Calculated properties

formula & symmetry & case & theory & K$_{0}$ [GPa] & experimental value \\
\hline
NaH & P6$_{3}$/mmc & - & DFT-PBE & 19 & NaH (Fm-3m): bulk modulus 19.4 GPa (powder, high-pressure X-ray diffraction) \\
NaTl3Cl4 & I-43m & - & r2SCAN+rVV10 & 26 & - \\
CdS$_{2}$O$_{7}$ & P2$_{1}$ & - & DFT-r2SCAN & 21 & - \\
LuTaN$_{2}$ & P6$_{3}$/mmc & - & DFT-r2SCAN & 276 & - \\
SmRu2 & R-3m & - & DFT-PBE & 157 & - \\
ThSn & Cmcm & non-spin-polarized & DFT-r2SCAN & 78 & - \\
SrTb$_{2}$Mg$_{2}$ & I4/mmm & - & DFT-PBE & 30 & - \\
ScCrO$_{2}$ & R-3m & - & r2SCAN+U & 141 & - \\
Ba$_{2}$NiUO$_{6}$ & Fm-3m & - & r2SCAN+U & 125 & - \\
NaSbTeO$_{6}$ & R3 & - & DFT-r2SCAN & 56 & - \\
Ca$_{3}$Al$_{4}$B$_{12}$ & I4/mmm & - & DFT-r2SCAN & 115 & - \\
RbNbO3 & P4mm & - & DFT-r2SCAN & 63 & - \\
TiVS2 & P-3m1 & - & DFT-PBE & 118 & - \\
NaCaPt$_{2}$P$_{2}$ & Pmc2$_{1}$ & - & DFT-r2SCAN & 89 & - \\
Cs2ZrO3 & Cmcm & - & r2SCAN+rVV10 & 51 & - \\
Hf3Ni2Ru2Si4 & Imm2 & - & DFT-r2SCAN & 198 & - \\
PbFCl-type EuBrF & - & - & DFT-r2SCAN & 45 & - \\
ZrCo$_{2}$Al$_{5}$ & I4/mmm & - & DFT-r2SCAN & 132 & - \\
Li$_{2}$Si$_{5}$B$_{50}$O$_{18}$ & P1 & - & r2SCAN+rVV10 & 121 & - \\
LiLa$_{2}$HO$_{3}$ & Immm & - & DFT-r2SCAN & 133 & - \\
Sr$_{2}$Ti$_{2}$Sb$_{2}$OF$_{2}$ & I4/mmm & - & DFT-r2SCAN & 69 & - \\
C15 CsBi$_{2}$ & - & - & DFT-r2SCAN & 30 & - \\
NaBC$_{5}$ & Pm & - & DFT-r2SCAN & 122 & - \\
α-quartz SiO$_{2}$ & P3$_{2}$21 & - & DFT-r2SCAN & 38 & bulk modulus 37.4 GPa (alpha-quartz, single crystal, 298 K, isothermal, ultrasonic interferometry) \\
ZrRu2Si2 & I4/mmm & - & DFT-r2SCAN & 203 & - \\
Ce$_{2}$CoIn$_{8}$ & P4/mmm & - & DFT-PBE & 60 & - \\
Tl$_{4}$ZnTe$_{3}$ & Iba2 & - & r2SCAN+rVV10 & 25 & - \\
DyRu2B2 & Fddd, #70 & - & DFT-PBE & 183 & - \\
Li$_{3}$CaF$_{5}$ & Immm & - & DFT-r2SCAN & 73 & - \\
In$_{2}$Te$_{4}$O$_{11}$ & C2/c & non-spin-polarized & DFT-r2SCAN & 45 & - \\
CaTi$_{2}$O$_{4}$ & Cmcm & - & DFT-r2SCAN & 195 & - \\
ordered Ni$_{2}$Ge$_{0.5}$Si$_{0.5}$ & P2$_{1}$/m & non-spin-polarized & DFT-r2SCAN & 196 & - \\